Computed values

Sc2In2YN5 in C2/m by r²SCAN+D3(BJ) (remark: doubtful: it includes the strain energy of another functional's geometry) → enthalpy of formation -1.28 eV/atom
Hf1 P2 Sr1 in R-3m by HSE06 → lowest zone-center optical phonon frequency (negative if imaginary) 100.0 cm-1
Mg1 Pb1 Se3 Sn1 in Imm2 by revTPSS → conduction-band effective mass 0.19 mₑ
Ag2 Cd1 O4 Si1 in I-42m by PBEsol → enthalpy of formation -1.30 eV/atom
C4 Si1 Ti1 V2 in P3m1, at the lattice parameters of Ta2TiSiC4 by vdW-DF3-opt1 → DOS near E_F (about ±0.2 eV) 0.629 states/eV per atom
Cu2 O3 Si1 in Cmc21, (100) in-plane biaxial strain of -0.8% by rVV10 (remark: without LO-TO splitting) → highest-frequency Γ mode without LO–TO splitting 1112 cm-1
InPO4 (indium phosphate) in I41/amd by r2SCAN → conduction-band effective mass 0.36 mₑ
Sr2ZnCdO2Se2 in Cm by PBEsol → average volume per atom 21.8 Å^3/atom
C1 Si2 Sn1 in Fmm2 by r2SCAN → average volume per atom 18.7 Å^3/atom
Cr2 Cu1 Ga2 Ni2 Ru1 in C222 by LDA+SOC (remark: not the ground state) → DOS near E_F (about ±0.2 eV) 0.897 states/eV per atom, largest atomic spin magnetic moment 1.738 Bohr magnetons, largest orbital moment magnitude on any atom 0.016 Bohr magnetons
Ag1 Cu1 In2 Se4 in I-4 by r2SCAN → D_calc 5.668 g/cm3, mean nearest-neighbor separation 2.502 Å, lattice constant a 5.946 Å, cell parameter along the c axis 11.88 Å, average distance from Cu to its 4 nearest neighbors 2.428 Å, average distance from Ag to its 4 nearest neighbors 2.641 Å
VNb2CN2 in Amm2, on the lattice of TaNb2CN2 by PBEsol → DOS near E_F (about ±0.2 eV) 0.560 states/eV per atom, directionally averaged bare plasma frequency 3.269 eV, ⟨ρλ⟩ (orientational average) 13.77 10⁻¹⁶ Ω m²
GaN (gallium nitride) by PET-OMat-S (machine-learned potential) → enthalpy of formation -0.52 eV/atom; vs expt.: formation enthalpy = -37.7 kcal/mol (N2 equilibrium pressure)
CaCl2 in Pbcn by PBEsol → average volume per atom 27.0 Å^3/atom; vs expt.: CaCl2 (Pnnm): volume = 28.09 Å³/atom (diffraction)
In1 Ru2 Sn1 in P4/mmm by r2SCAN → enthalpy of formation -0.07 eV/atom
Cu1 Nb1 in P4/mmm by HSE06 → DOS near E_F (about ±0.2 eV) 0.597 states/eV per atom, ⟨v_F⟩ 6.741 10⁵ m/s
Cu1 Pd4 Si3 in P4/mmm by r²SCAN+SOC → enthalpy of formation -0.27 eV/atom
Au1 Li1 Nb1 in Cmme by r²SCAN+rVV10+SOC → DOS near E_F (about ±0.2 eV) 0.437 states/eV per atom
Ag1 As2 Ga3 Se2 in P-4m2, (110) in-plane biaxial strain of +2.4% by HSE06 (remark: without LO-TO splitting) → highest-frequency Γ mode without LO–TO splitting 277 cm-1
Br1 C1 Cl1 P2 Sr2 in Cm by HSE06 → average volume per atom 28.5 Å^3/atom
MgTe in F-43m, -3% biaxial strain in the (111) plane by PBEsol → E(ε) − E(0) 11.90 meV per atom, average in-plane normal stress (+ tensile, − compressive) -1.942 GPa
ordered PbSe0.6Te0.4 in Immm by PET-OMat-S (machine-learned potential) → enthalpy of formation -0.49 eV/atom
PbB2HfO6 in R-3 by HSE06 (remark: without LO-TO splitting) → highest-frequency Γ mode without LO–TO splitting 1268 cm-1
LiMgN in F-43m by PET-OMAD-S (machine-learned potential) → K_0 103 GPa
Pt1 Si2 Sr1 in R-3m by r²SCAN+SOC (remark: doubtful: it includes the strain energy of another functional's geometry) → enthalpy of formation -0.78 eV/atom
N2SeS2O2 in C2/c, at 1.5 GPa by r²SCAN+D3(BJ) (remark: without LO-TO splitting) → highest-frequency Γ mode without LO–TO splitting 1212 cm-1
Ge4 N4 Pt1 Zn1 in P42/mcm by r2SCAN → average volume per atom 31.2 Å^3/atom
ordered GaTe0.75Se0.25 in P3m1 by M08-HX → calculated minimum direct band gap 3.497 eV
S1 Sn1 Te1 in P63mc, uniaxial ε_[1-100] = +2%, ε_⊥ = 0 by HSE03+SOC → calculated E_gap 0.00 eV
Al1 Hf2 N3 in Immm by PET-OMat-S (machine-learned potential) → enthalpy of formation -1.46 eV/atom
Ge1 Si5 Ta1 Ti2 in C2 by LDA → enthalpy of formation -0.59 eV/atom
ordered Al0.5Ga0.5S in Cm by HSE06+D3(BJ) (remark: without LO-TO splitting) → highest-frequency Γ mode without LO–TO splitting 491 cm-1